Formula	Symmetry	System	Theory	Result	observed
barium nickel germanide BaNi5Ge3	Cmcm, #63	-	a learned potential, harmonic, on a structure that the potential relaxed and DFT didn't	frequency of the softest zone-centre optic mode with a machine-learning interatomic potential (negative when imaginary) 51 cm⁻¹; MLIP highest zone-center phonon frequency without the non-analytical correction 299 cm⁻¹; lowest vibrational wavenumber among modes that double the unit cell (machine-learned force field, negative when imaginary) 28 cm⁻¹; frequency of the most unstable phonon mode with a machine-learned interatomic potential (negative, or 0 if all modes are stable) 0 cm⁻¹; MLIP maximum phonon frequency 319 cm⁻¹; MLIP-predicted mean phonon wavenumber 175 cm⁻¹	-
barium bismuth oxide Ba3BiO	Pm-3m, #221	-	a learned potential, harmonic, on a structure that the potential relaxed and DFT didn't	frequency of the softest zone-centre optic mode with a machine-learning interatomic potential (negative when imaginary) 67 cm⁻¹; MLIP highest zone-center phonon frequency without the non-analytical correction 223 cm⁻¹; lowest vibrational wavenumber among modes that double the unit cell (machine-learned force field, negative when imaginary) 20 cm⁻¹; frequency of the most unstable phonon mode with a machine-learned interatomic potential (negative, or 0 if all modes are stable) 0 cm⁻¹; MLIP maximum phonon frequency 288 cm⁻¹; MLIP-predicted mean phonon wavenumber 107 cm⁻¹	-
scandium hafnium nitride Sc5HfN5	C2/m, #12	element: N	a learned potential, harmonic, on a structure that the potential relaxed and DFT didn't	frequency of the softest zone-centre optic mode with a machine-learning interatomic potential (negative when imaginary) 178 cm⁻¹; MLIP highest zone-center phonon frequency without the non-analytical correction 585 cm⁻¹; lowest vibrational wavenumber among modes that double the unit cell (machine-learned force field, negative when imaginary) 98 cm⁻¹; frequency of the most unstable phonon mode with a machine-learned interatomic potential (negative, or 0 if all modes are stable) 0 cm⁻¹; MLIP maximum phonon frequency 622 cm⁻¹; MLIP-predicted mean phonon wavenumber 366 cm⁻¹	-
Y5Mg4Ru4	I4/mmm	element: Ru	a learned potential, harmonic, on a structure that the potential relaxed and DFT didn't	frequency of the softest zone-centre optic mode with a machine-learning interatomic potential (negative when imaginary) 35 cm⁻¹; MLIP highest zone-center phonon frequency without the non-analytical correction 240 cm⁻¹; lowest vibrational wavenumber among modes that double the unit cell (machine-learned force field, negative when imaginary) 16 cm⁻¹; frequency of the most unstable phonon mode with a machine-learned interatomic potential (negative, or 0 if all modes are stable) 0 cm⁻¹; MLIP maximum phonon frequency 240 cm⁻¹; MLIP-predicted mean phonon wavenumber 149 cm⁻¹	-
lead zirconium oxide PbZrO4	P2/c, #13	-	a learned potential, harmonic, on a structure that the potential relaxed and DFT didn't	frequency of the softest zone-centre optic mode with a machine-learning interatomic potential (negative when imaginary) 102 cm⁻¹; MLIP highest zone-center phonon frequency without the non-analytical correction 725 cm⁻¹; lowest vibrational wavenumber among modes that double the unit cell (machine-learned force field, negative when imaginary) 60 cm⁻¹; frequency of the most unstable phonon mode with a machine-learned interatomic potential (negative, or 0 if all modes are stable) 0 cm⁻¹; MLIP maximum phonon frequency 763 cm⁻¹; MLIP-predicted mean phonon wavenumber 344 cm⁻¹	-
TiTaSi	Fmmm	-	a learned potential, harmonic, on a structure that the potential relaxed and DFT didn't	frequency of the softest zone-centre optic mode with a machine-learning interatomic potential (negative when imaginary) 122 cm⁻¹; MLIP highest zone-center phonon frequency without the non-analytical correction 445 cm⁻¹; lowest vibrational wavenumber among modes that double the unit cell (machine-learned force field, negative when imaginary) 68 cm⁻¹; frequency of the most unstable phonon mode with a machine-learned interatomic potential (negative, or 0 if all modes are stable) 0 cm⁻¹; MLIP maximum phonon frequency 449 cm⁻¹; MLIP-predicted mean phonon wavenumber 243 cm⁻¹	-
MoTeSe	P63mc, #186	-	a learned potential, harmonic, on a structure that the potential relaxed and DFT didn't	frequency of the softest zone-centre optic mode with a machine-learning interatomic potential (negative when imaginary) 27 cm⁻¹; MLIP highest zone-center phonon frequency without the non-analytical correction 326 cm⁻¹; lowest vibrational wavenumber among modes that double the unit cell (machine-learned force field, negative when imaginary) 19 cm⁻¹; frequency of the most unstable phonon mode with a machine-learned interatomic potential (negative, or 0 if all modes are stable) 0 cm⁻¹; MLIP maximum phonon frequency 326 cm⁻¹; MLIP-predicted mean phonon wavenumber 182 cm⁻¹	-
TiCu5	F-43m	element: Ti	a learned potential, harmonic, on a structure that the potential relaxed and DFT didn't	frequency of the softest zone-centre optic mode with a machine-learning interatomic potential (negative when imaginary) 66 cm⁻¹; MLIP highest zone-center phonon frequency without the non-analytical correction 388 cm⁻¹; lowest vibrational wavenumber among modes that double the unit cell (machine-learned force field, negative when imaginary) 62 cm⁻¹; frequency of the most unstable phonon mode with a machine-learned interatomic potential (negative, or 0 if all modes are stable) 0 cm⁻¹; MLIP maximum phonon frequency 388 cm⁻¹; MLIP-predicted mean phonon wavenumber 170 cm⁻¹	-
lanthanum nickel nitride La2NiN	Cmcm, #63	-	a learned potential, harmonic, on a structure that the potential relaxed and DFT didn't	frequency of the softest zone-centre optic mode with a machine-learning interatomic potential (negative when imaginary) 65 cm⁻¹; MLIP highest zone-center phonon frequency without the non-analytical correction 361 cm⁻¹; lowest vibrational wavenumber among modes that double the unit cell (machine-learned force field, negative when imaginary) 32 cm⁻¹; frequency of the most unstable phonon mode with a machine-learned interatomic potential (negative, or 0 if all modes are stable) 0 cm⁻¹; MLIP maximum phonon frequency 368 cm⁻¹; MLIP-predicted mean phonon wavenumber 161 cm⁻¹	-
Sr7SiN6	Pbcn, #60	-	a learned potential, harmonic, on a structure that the potential relaxed and DFT didn't	frequency of the softest zone-centre optic mode with a machine-learning interatomic potential (negative when imaginary) 52 cm⁻¹; MLIP highest zone-center phonon frequency without the non-analytical correction 731 cm⁻¹; lowest vibrational wavenumber among modes that double the unit cell (machine-learned force field, negative when imaginary) 37 cm⁻¹; frequency of the most unstable phonon mode with a machine-learned interatomic potential (negative, or 0 if all modes are stable) 0 cm⁻¹; MLIP maximum phonon frequency 741 cm⁻¹; MLIP-predicted mean phonon wavenumber 275 cm⁻¹	-
aluminum antimonide (AlSb)	-	-	a learned potential, harmonic, on a structure that the potential relaxed and DFT didn't	frequency of the softest zone-centre optic mode with a machine-learning interatomic potential (negative when imaginary) 325 cm⁻¹; MLIP highest zone-center phonon frequency without the non-analytical correction 325 cm⁻¹; lowest vibrational wavenumber among modes that double the unit cell (machine-learned force field, negative when imaginary) 53 cm⁻¹; frequency of the most unstable phonon mode with a machine-learned interatomic potential (negative, or 0 if all modes are stable) 0 cm⁻¹; MLIP maximum phonon frequency 350 cm⁻¹; MLIP-predicted mean phonon wavenumber 203 cm⁻¹	highest zone-centre phonon = 319 cm⁻¹ (infrared reststrahlen reflectivity)
zirconium aluminum silicide Zr2AlSi	Amm2, #38	element: Zr	a learned potential, harmonic, on a structure that the potential relaxed and DFT didn't	frequency of the softest zone-centre optic mode with a machine-learning interatomic potential (negative when imaginary) 155 cm⁻¹; MLIP highest zone-center phonon frequency without the non-analytical correction 416 cm⁻¹; lowest vibrational wavenumber among modes that double the unit cell (machine-learned force field, negative when imaginary) 85 cm⁻¹; frequency of the most unstable phonon mode with a machine-learned interatomic potential (negative, or 0 if all modes are stable) 0 cm⁻¹; MLIP maximum phonon frequency 417 cm⁻¹; MLIP-predicted mean phonon wavenumber 240 cm⁻¹	-
sodium magnesium vanadium oxide NaMgVO4	Pnma, #62	-	a learned potential, harmonic, on a structure that the potential relaxed and DFT didn't	frequency of the softest zone-centre optic mode with a machine-learning interatomic potential (negative when imaginary) 71 cm⁻¹; MLIP highest zone-center phonon frequency without the non-analytical correction 953 cm⁻¹; lowest vibrational wavenumber among modes that double the unit cell (machine-learned force field, negative when imaginary) -25 cm⁻¹; frequency of the most unstable phonon mode with a machine-learned interatomic potential (negative, or 0 if all modes are stable) -25 cm⁻¹; MLIP maximum phonon frequency 996 cm⁻¹	-
barium phosphide Ba3P4	Fdd2, #43	-	a learned potential, harmonic, on a structure that the potential relaxed and DFT didn't	frequency of the softest zone-centre optic mode with a machine-learning interatomic potential (negative when imaginary) 55 cm⁻¹; MLIP highest zone-center phonon frequency without the non-analytical correction 391 cm⁻¹; lowest vibrational wavenumber among modes that double the unit cell (machine-learned force field, negative when imaginary) 39 cm⁻¹; frequency of the most unstable phonon mode with a machine-learned interatomic potential (negative, or 0 if all modes are stable) 0 cm⁻¹; MLIP maximum phonon frequency 397 cm⁻¹; MLIP-predicted mean phonon wavenumber 167 cm⁻¹	-
K2Ga3	I4/mmm	-	a learned potential, harmonic, on a structure that the potential relaxed and DFT didn't	frequency of the softest zone-centre optic mode with a machine-learning interatomic potential (negative when imaginary) 45 cm⁻¹; MLIP highest zone-center phonon frequency without the non-analytical correction 278 cm⁻¹; lowest vibrational wavenumber among modes that double the unit cell (machine-learned force field, negative when imaginary) 19 cm⁻¹; frequency of the most unstable phonon mode with a machine-learned interatomic potential (negative, or 0 if all modes are stable) 0 cm⁻¹; MLIP maximum phonon frequency 278 cm⁻¹; MLIP-predicted mean phonon wavenumber 117 cm⁻¹	-
V-Rh-Cu compound V6RhCu	Pm-3, #200	-	a learned potential, harmonic, on a structure that the potential relaxed and DFT didn't	frequency of the softest zone-centre optic mode with a machine-learning interatomic potential (negative when imaginary) 141 cm⁻¹; MLIP highest zone-center phonon frequency without the non-analytical correction 337 cm⁻¹; lowest vibrational wavenumber among modes that double the unit cell (machine-learned force field, negative when imaginary) 99 cm⁻¹; frequency of the most unstable phonon mode with a machine-learned interatomic potential (negative, or 0 if all modes are stable) 0 cm⁻¹; MLIP maximum phonon frequency 337 cm⁻¹; MLIP-predicted mean phonon wavenumber 206 cm⁻¹	-